Calculated properties

| crystal | space group | experiment | method | remark | result |
|---|---|---|---|---|---|
| wurtzite-derived Zn<sub>2</sub>PN<sub>3</sub> | - | - | optB86b-vdW | - | formation energy -0.50 eV/atom |
| CePO4 | P21/c | bulk modulus 121 GPa (polycrystal) | revPBE | - | bulk modulus 90 GPa |
| rock-salt strontium monoselenide | - | electronic permittivity 4.9 (rock-salt) | revPBE+D3 | - | high-frequency dielectric constant 5.18 |
| trigonal platinum(IV) selenide | No. 164 | - | BLYP | it relaxed far from the starting structure; the highest of several in any direction | LO(Γ) frequency 210 cm⁻¹ |